Computed values

1. hafnium molybdenum nitride (Hf$_2$MoN$_3$) [Immm], at 12 GPa: vdW-DF-cx DOS within ~0.2 eV of E$_F$ 0.351 states/eV per atom
2. FeNiO2 [C2/m], -1% uniaxial strain along [010]: LDA maximum site-projected spin moment 3.146 μB
3. NbW$_3$S$_7$Se [P3m1], [11-20] axis strained uniaxially by +1.6%: LAK DOS within ~0.4 eV of E$_F$ 0.201 states/eV per atom
4. HfPt$_5$ intermetallic [F-43m], at 10 GPa: r2SCAN+rVV10 calculated energy gap 0.00 eV
5. zirconium tin selenide (ZrSnSe$_4$), free-standing 2D crystal, ε$_{biax}$ = +1.2% in plane: r²SCAN (remark: doubtful: so small a gap may close between the k-points) calculated energy gap 0.04 eV
6. NiBrI [R3m], +1.5% (0001) biaxial strain: PBE+D3(BJ) maximum site-projected spin moment 1.263 μB, energy difference ΔE with respect to the unstrained lattice 3.316 meV atom⁻¹, average in-plane stress (σ$_{xx}$ + σ$_{yy}$)/2 (tensile > 0) 1.413 GPa
7. bismuth scandium aluminum oxide (BiScAl$_2$O$_6$) [I-42m]: PBEsol calculated energy gap 2.60 eV
8. Si$_5$C [I-4m2]: GFN1-xTB (tight binding) volume per atom 17.9 Å³ per atom
9. magnesium zinc oxide (Mg$_7$ZnO$_8$) [P2/m], at 4.5 GPa: PBE volume per atom 9.4 Å³ per atom
10. barium zirconium titanium oxide (Ba$_2$ZrTiO$_6$) [P4/mmm]: PBEsol lattice parameter along the a axis 4.096 Å, unit-cell parameter c 8.121 Å, theoretical density 6.214 g cm⁻³, mean nearest-neighbour distance 2.169 Å
11. cadmium mercury vanadium oxide (CdHgV$_4$O$_8$) [F-43m]: LDA (remark: not the ground state) volume per atom 11.3 Å³ per atom
12. GeSi$_2$ [C2/m], +3% (001) biaxial strain: PBE+rVV10L (remark: doubtful: the gap is so narrow that the bands may be crossed or inverted) calculated energy gap 0.08 eV
13. TlSe [P63/mmc], started as NiAs type: MS2 (remark: doubtful) mean Fermi velocity ⟨v$_F$⟩ 7.238 10⁵ m/s
14. Li$_2$NbAsO$_6$ [R3], [0001] axis strained uniaxially by -1.5%: PET-OMat-S+D3(BJ) (machine-learned potential) volume per atom 10.2 Å³ per atom
15. CrMoCN [P3m1]: r²SCAN N(E$_F$) 0.552 states/eV per atom, mean Fermi velocity ⟨v$_F$⟩ 2.488 10⁵ m/s, spin polarization around the Fermi energy 28.25 %, maximum site-projected spin moment 1.173 μB
16. tantalum carbide (TaC) [P3m1], at 8 GPa: PET-MAD-S 1.6 (machine-learned potential) volume per atom 13.5 Å³ per atom [experiment: TaC (Fm-3m) at ambient pressure: volume 11.04 Å³/atom (diffraction)]